Ca$_{3}$Y$_{2}$Sb$_{4}$ (Cc)
functional: r2SCAN
volume: 30.1 Å3/atom

WRe4OsC4 (P-6m2)
functional: r2SCAN
volume: 10.9 Å3/atom

La$_{2}$PdAg$_{2}$Bi$_{4}$ (P4/nmm)
functional: r2SCAN+rVV10
volume: 26.8 Å3/atom

ScZnPS (P3m1)
functional: r2SCAN+rVV10
volume: 19.1 Å3/atom

Ga$_{3}$Se$_{4}$ (P$\bar{1}$)
functional: r2SCAN+rVV10
volume: 24.8 Å3/atom

FrNdCdPo$_{3}$ (Cmcm)
functional: r2SCAN+rVV10
volume: 41.1 Å3/atom

GeAs2S (P-3m1)
functional: rev-vdW-DF2
volume: 22.5 Å3/atom

AuVSe$_{3}$ (Cmcm)
functional: r2SCAN+rVV10
volume: 19.5 Å3/atom

BeSi$_{3}$O (P1)
functional: r2SCAN
volume: 15.1 Å3/atom

SrVO$_{3}$F (P2$_{1}$/m)
functional: r2SCAN
volume: 15.1 Å3/atom

Cu$_{4}$FeTiO$_{6}$ (P$\bar{1}$)
functional: r2SCAN+U
volume: 11.7 Å3/atom

Cu2Fe2WS5 (P21/c)
functional: r2SCAN+rVV10
volume: 16.9 Å3/atom

MgVCrCuZnSn (Cmcm)
functional: r2SCAN
volume: 16.3 Å3/atom

NiPd$_{3}$Cu$_{2}$ (P$\bar{3}$m1)
functional: r2SCAN
volume: 13.2 Å3/atom

MgSb5 (P-3m1)
functional: r2SCAN+rVV10
volume: 29.3 Å3/atom

SrSn$_{2}$Se$_{5}$ (Pna2$_{1}$)
functional: r2SCAN
volume: 28.2 Å3/atom

TlFeTe2 (C2/c)
functional: r2SCAN+rVV10
volume: 31.8 Å3/atom

MoMnSb$_{2}$ (P2$_{1}$/m)
functional: r2SCAN+rVV10
volume: 20.0 Å3/atom

iron dioxide (Pbcn)
functional: r2SCAN
volume: 9.3 Å3/atom
lab value: FeO2 (P1): volume = 14.21 Å³/atom (diffraction)

Ba$_{6}$Bi$_{2}$O$_{11}$ (Cm), no spin
functional: r2SCAN
volume: 19.6 Å3/atom

Bi2FeO5 (P1)
functional: r2SCAN+U+rVV10
volume: 13.3 Å3/atom

Si$_{3}$As$_{2}$Se$_{3}$ (P$\bar{4}$)
functional: r2SCAN+rVV10
volume: 23.0 Å3/atom

Ti$_{3}$C (Fddd)
functional: r2SCAN
volume: 14.6 Å3/atom

ScTa$_{6}$Ge (P$\bar{1}$)
functional: r2SCAN
volume: 18.5 Å3/atom